At the PET-MAD-S 1.6 (machine-learned potential) level, Al5GaAs6 (P31m) shows a bulk modulus of 68 GPa.
According to PET-OMat-S (machine-learned potential), Ag2CoSn (P4/nmm) has a bulk modulus of 93 GPa.
At the DFT (PBE) level, Ba2LaSbO6 (Fm-3m) shows a bulk modulus of 119 GPa.
According to EAM (force field), CuCo2Ni (#139) has a bulk modulus of 168 GPa.
According to MACE-MPA-0 (machine-learned potential), Ba2NbSnO6 (#123) has a bulk modulus of 108 GPa.
According to DFT-LDA, SrCa2F6 (#139) has a bulk modulus of 101 GPa.
When Tl2O3 (Ia-3) is measured, the bulk modulus is 147 GPa (powder, equation of state). According to SevenNet-0 (machine-learned potential), Tl2O3 (R-3c) has a bulk modulus of 107 GPa.
As measured, InN (P63mc) has a bulk modulus of 144 GPa (wurtzite, X-ray diffraction). At the PET-OMAD-S (machine-learned potential) level, wurtzite InN shows a bulk modulus of 129 GPa.
At the SevenNet-0 (machine-learned potential) level, Ca2F3Cl (#160) shows a bulk modulus of 49 GPa.
At the DFT-LDA level, CaAgAs (#194) shows a bulk modulus of 68 GPa.
According to MACE-MPA-0 (machine-learned potential), Mg3SeTe2 (P3m1) has a bulk modulus of 41 GPa.
At the DFT (PBEsol) level, BaPbZr2O6 (#225) shows a bulk modulus of 166 GPa.
At the PET-OMat-S (machine-learned potential) level, PdHfO3 (#148) shows a bulk modulus of 144 GPa.
At the SevenNet-0 (machine-learned potential) level, CoPdSi2 (#4) shows a bulk modulus of 181 GPa.
According to DFT (PBE), K2Mg2SbBi (#99) has a bulk modulus of 21 GPa.
Measurements on NbC (Fm-3m) find a bulk modulus of 296 GPa. According to MACE-MPA-0 (machine-learned potential), rock salt NbC (#225) has a bulk modulus of 335 GPa.